Simulation summary

Compound & Symmetry & System & observed & Theory & Remark & Result \\
\hline
6R-TaS$_2$ & - & -2.4% uniaxial strain along [1-100], other dimensions held & - & r2SCAN+D3(BJ) & - & ⟨d$_{NN}$⟩ 2.446 angstrom; minimum distance from Ta to its nearest neighbors 2.444 angstrom; largest Ta–ligand distance in the first coordination shell 2.467 angstrom \\
intermetallic Ni$_3$PdRu$_4$Bi$_8$ & P-3m1, #164 & - & - & PET-OMat-S (machine-learned potential) & - & bulk modulus 100 GPa \\
gadolinium copper oxide Gd$_2$CuO$_4$ & I4/mmm, #139 & - & a = 3.892, c = 11.878 Å (295 K, X-ray diffraction) & DFT-PBEsol & - & lattice parameter along the a axis 3.858 angstrom; cell parameter along the c axis 11.78 angstrom; calculated density 8.370 g/cc; ⟨d$_{NN}$⟩ 2.118 angstrom \\
uranium oxide UO$_3$ & P6/mmm, #191 & - & - & SCAN+rVV10 & doubtful & CBM effective mass 1.91 m0 \\
In$_4$BPSb$_4$ & R3m, #160 & - & - & DFT-HSE06 & - & average volume per atom 30.4 A^3/atom \\
cobalt nickel silicide Co$_3$Ni$_2$Si$_5$ & C2/m, #12 & - & - & DFT-r2SCAN & - & calculated density 6.859 g/cc; ⟨d$_{NN}$⟩ 2.370 angstrom; lattice parameter along the a axis 11.57 angstrom; lattice constant b 3.929 angstrom; cell parameter along the c axis 4.790 angstrom; ∠(a, c) of the conventional cell 104.9 ° \\
VMo3Se7Te & P3m1 & - & - & optB88-vdW & - & net spin moment 0.07 μ_B/atom \\
lithium cadmium nitride Li$_4$CdN$_2$ & C2/m, #12 & +2.4% biaxial strain in the (0001) plane, other dimensions held & - & r2SCAN+D4 & - & onset of the high-absorption region (α ≥ 10/μm) 2.281 eV; spectral reflectance at 589 nm 27.54 %; index of refraction at 589 nm 3.193; index of refraction at 193 nm 1.430; absorption index k at 193 nm 1.129 \\
titanium bismuth iron oxide TiBi$_2$FeO$_6$ & R-3, #148 & - & - & LAK & doubtful: it includes the strain energy of another functional's geometry & formation energy -1.96 eV atom⁻¹ \\
intermetallic CoFe$_3$PdNi$_3$ & Imm2, #44 & - & - & DFT-r2SCAN & - & net spin moment 1.62 μ_B/atom \\
CaMgGe & P-62m & +1.6% uniaxial strain along [0001] & - & PBE0 & doubtful: the run may have ended in a false, metastable or unconverged electronic or spin state & calculated bandgap 0.30 eV \\
C$_2$HgN$_2$Se$_2$ & P2$_1$/c, #14 & -1% uniaxial strain along [010] & - & r2SCAN+D3(BJ) & - & average volume per atom 21.2 A^3/atom \\
IrCo3Ni2 & Amm2 & - & - & DFT-r2SCAN & - & average volume per atom 11.4 A^3/atom \\
TiMg$_2$SiN$_4$ & Pmn2$_1$, #31 & +1.5% biaxial strain in the (001) plane & - & DFT-PBEsol & - & average volume per atom 11.6 A^3/atom \\
SrSbS$_4$ & P-1, #2 & +3% biaxial strain in the (001) plane, other dimensions held & - & DFT-PBEsol & - & energy difference ΔE with respect to the unstrained lattice 7.124 meV per atom; average in-plane stress (σ$_{xx}$ + σ$_{yy}$)/2 (tensile > 0) 1.359 GPa \\
Hg3ZnSe2Te2 & R3m & - & - & PET-OMat-S (machine-learned potential) & - & average volume per atom 32.0 A^3/atom \\
FeLuNO & P4/mmm, #123 & - & - & DFT-HSE06 & - & average volume per atom 12.1 A^3/atom \\
Sr6AsP2At3 & C2/m & -1% uniaxial strain along [100] & - & DFT-r2SCAN & - & lattice parameter along the a axis 7.867 angstrom; lattice constant b 13.79 angstrom; cell parameter along the c axis 16.30 angstrom; calculated density 4.919 g/cc; ⟨d$_{NN}$⟩ 3.179 angstrom; minimum distance from P to its nearest neighbors 3.021 angstrom \\
intermetallic PtPd$_2$Au & P4/mmm, #123 & +2% biaxial strain in the (001) plane & - & DFT-HSE06 & - & density of states within about 0.2 eV of the Fermi energy 0.922 states/eV per atom; ⟨v$_F$⟩ 3.965 10⁵ m/s; average in-plane stress (σ$_{xx}$ + σ$_{yy}$)/2 (tensile > 0) 1.969 GPa \\
PbAgSeBr & P4/nmm, #129 & - & - & mBEEF & - & density of states within about 0.2 eV of the Fermi energy 0.161 states/eV per atom \\
Be$_2$BO$_3$H & R-3c, #167 & +3% biaxial strain in the (0001) plane & - & DFT-r2SCAN & - & reciprocal of the direction-averaged inverse hole effective mass 1.537 m0; average in-plane stress (σ$_{xx}$ + σ$_{yy}$)/2 (tensile > 0) 11.48 GPa \\
thallium gallium fluoride TlGaF$_6$ & R-3, #148 & - & - & DFT-HSE06 & - & average volume per atom 14.3 A^3/atom \\
CoCsC$_4$O$_4$ & I-4, #82 & - & - & DFT-HSE06 & - & calculated lowest direct band-gap energy E$_{dir}$ 5.232 eV \\
GaAgMg$_2$Te$_3$Se & Cm, #8 & - & - & GW (G0W0 from HSE06) & - & calculated bandgap 2.68 eV \\